Q: What does r²SCAN+rVV10 give for LiTaN2 (space group I4_1/amd)?
A: The ΔHf is -1.3 eV per atom.

Q: What does r²SCAN+U give for LiMn2FeO4 (space group I-4)?
A: The crystallographic density Dx is 4.07 g cm⁻³ and the decomposition energy (negative if stable) is 11 meV/atom.

Task: estimate the GGA-PBEsol result for Rh3Tl2Pb (space group P6/mmm).
Answer: magnetic moment 0.0 μB per atom

Task: estimate the GGA-PBE result for ν-DyBO3 (space group P-1).
Answer: crystallographic density Dx 6.41 g cm⁻³ and decomposition energy (negative if stable) 26 meV/atom
Experimentally, it has a density of 7.113 g/cm³ (χ-DyBO3 (triclinic), polymorph made under high pressure).

Q: What does r²SCAN give for HgBF4 (space group Pmm2)?
A: The ΔHf is -2.5 eV per atom.

Q: What does GGA-PBE give for Ce2RuAl3 (space group R-3m)?
A: The crystallographic density Dx is 6.55 g cm⁻³, the decomposition energy (negative if stable) is 47 meV/atom, the atomisation energy per atom is 4.79 eV per atom and the density of states at the Fermi level is 1.64 per eV per atom.

Q: What does r²SCAN give for Eu2AlTaO6 (space group Fm-3m)?
A: The volume per atom is 12 Å3/atom.

Q: What does r²SCAN+U give for RbNiPdF5 (space group Amm2)?
A: The maximum atomic magnetic moment μ_max is 1.73 μB, the saturation magnetic polarisation Js is 0.00 T and the energetic preference for ferromagnetism over the lowest-lying alternative ordering is -146 meV per magnetic atom.

Q: What does r²SCAN give for BeHf4N5 (space group R3m)?
A: The volume per atom is 11 Å3/atom.

Task: estimate the r²SCAN+rVV10 result for Mg(BF4)2 (space group C2/m).
Answer: magnetic moment 0.0 μB per atom

Q: What does GGA-PBE give for KAlSiS4 (space group I-4)?
A: The volume per atom is 26 Å3/atom.

Task: estimate the HSE result for ε-ferric oxide.
Answer: electronic band gap at the HSE06 level 3.23 eV
Experimentally, Fe2O3 (Pna21) has a band gap of 2.1 eV (film, Tauc plot).